{"compound": "monoclinic GeP", "space_group": "C2/m", "method": "r2SCAN meta-GGA", "calculated least direct gap [eV]": 1.33, "experiment": "band gap = 0.9 eV"}
{"compound": "monoclinic cesium mercury iodide Cs2Hg3I8", "space_group": "Cm, no. 8", "system": "structure from r2SCAN with the rVV10 vdW correction", "method": "PBE0", "remark": "it relaxed far from the starting structure", "calculated least direct gap [eV]": 3.28}